Calculated properties

Experimentally, ZnO (P63mc) has a volume of 11.90 Å³/atom (298 K, diffraction).
Task: estimate the HISS result for B3 zinc oxide.
Answer: mean atomic volume 12 Å³ per atom

Q: What does PBEsol give for intermetallic Zr$_{4}$AgGa (#97)?
A: The mean atomic volume is 20 Å³ per atom.

Experimentally, LiPtAl2 (Fm-3m) has a volume of 13.44 Å³/atom (diffraction).
Q: What does PBEsol give for intermetallic LiPtAl$_{2}$ (#225)?
A: The mean atomic volume is 14 Å³ per atom.

Measurements on unstrained YSi2 (P6/mmm) find a volume of 17.71 Å³/atom (diffraction).
Q: What does optB88-vdW give for AlB2-type yttrium disilicide (+1.6% uniaxial strain along [0001])?
A: The mean atomic volume is 20 Å³ per atom.